Calculated properties

When FeNi2 in I4/mmm is calculated with GGA-PBE, the magnetization M is 1.28 Bohr magnetons per atom. Measurements on FeNi2 (alloy, Fm-3m) find a saturation moment per atom of 1.444 μB (2 K, SQUID). We ran SCAN on Ga substituting for Mg in MgSiO3 in C2/m (1 in 6) and found that its cell spin magnetic moment is 0.926 Bohr magnetons and its highest spin magnetic moment among all atomic sites is 0.399 Bohr magnetons. When the point defect F(O) (next to 1 Ge and 2 Hf) in HfGeO4 (hafnium germanate) in No. 65 (with 6.25% fluorine and -0.8% equibiaxial strain parallel to (010) in the ordered crystal's frame) is calculated with GGA-PBEsol, the unit-cell parameter a is 6.447 Å, the b-axis length is 6.630 Å, the cell length c is 3.019 Å, the average distance from the dopant site to its 3 nearest neighbors is 2.084 Å and the change in cell volume per atom is -0.118 %. We ran GGA-PBEsol on the point defect S(Se) in B1 lead selenide (1 out of 16) and found that its unit-cell parameter a is 6.092 Å, its average distance from the dopant site to its 6 nearest neighbors is 2.997 Å and its change in cell volume per atom is -0.595 %.